At the r²SCAN0 level, orthorhombic CuGeO3 in Pmma (remark: not the ground state) shows a calculated largest E_g near the Fermi energy of 4.534 eV, a calculated E_LUMO − E_HOMO of 4.534 eV and a highest spin moment of any atom of 0.808 μ_B. When it is measured, the band gap is 3.5 eV (orthorhombic chain germanate, optical absorption).